PET-OMat-S+D3(BJ) (machine-learned potential) run on TeSe [#154], +0.8% isotropic strain within the (0001) plane (remark: without LO-TO splitting) finished: top optical phonon = 181 cm⁻¹
non-SCC DFTB (tight binding) run on α-quartz SiO2 [#154], +1.6% isotropic strain within the (0001) plane finished: volume = 12.7 Å³ per atom [experiment: unstrained SiO2 (P3121): volume 12.62 Å³/atom (diffraction)]
GGA-PBE run on NbWCo6 [#187], ferromagnetic order finished: volume = 11.7 Å³ per atom
GGA-PBE run on Cu2SSe [#156] finished: energy of formation = -0.15 eV per atom
PET-MAD-S 1.6 (machine-learned potential) run on PtGe4Se2Te3 [#8] finished: energy of formation = -0.09 eV per atom
RPBE run on marcasite-type RuAs2 [Pnnm], +1.5% uniaxial strain along [010] finished: volume = 17.6 Å³ per atom [experiment: unstrained RuAs2 (Pnnm): volume 16.61 Å³/atom (diffraction)]
LDA run on cubic LaCoO3, 10 GPa (remark: doubtful: the result may owe much to the strain of another method's geometry) finished: density of states within about 0.2 eV of the Fermi level = 0.835 states/eV per atom, spin polarisation near the Fermi level = -71.72 %, largest spin moment on one atom = 0.786 μB
PBE+D3(BJ) run on InTe [#160] finished: volume = 35.2 Å³ per atom [experiment: InTe (Fm-3m): volume 29.22 Å³/atom (diffraction)]
GGA-PBE run on Cr3SnO [P-4m2] finished: volume = 13.5 Å³ per atom
r²SCAN run on WO3 [#63], uniaxial [100] strain of -2% finished: volume = 13.9 Å³ per atom [experiment: unstrained WO3 (P21/c): volume 13.22 Å³/atom (diffraction)]
HSE06@PBE run on Cs2PbCdBr6 [Pmm2], on the lattice of Cs2PbZnBr6 finished: calculated band gap = 2.42 eV
r²SCAN+D3(BJ) run on In4S3Se3 [#10], +3% isotropic strain within the (001) plane finished: calculated band gap = 0.37 eV
GGA-PBEsol run on MgZn3O4 [Amm2], -1.2% biaxial strain in the (010) plane finished: longest distance from Mg to its first shell of neighbours = 1.986 Å, strain normal to the (010) plane = 1.331 %
GGA-PBEsol run on NbP [I41md], +2.25% biaxial strain in the (001) plane, other dimensions held finished: energy relative to the unstrained cell = 23.48 meV/atom, mean in-plane stress, positive in tension = 10.41 GPa
WC run on IrSi [#186] finished: density of states within about 0.2 eV of the Fermi level = 0.514 states/eV per atom, mean Fermi velocity = 5.894 10⁵ m/s
PET-OMAD-S (machine-learned potential) run on SnSiGe2 [P3m1], P3m1 order with 33% unlike pairs finished: energy of formation = 0.07 eV per atom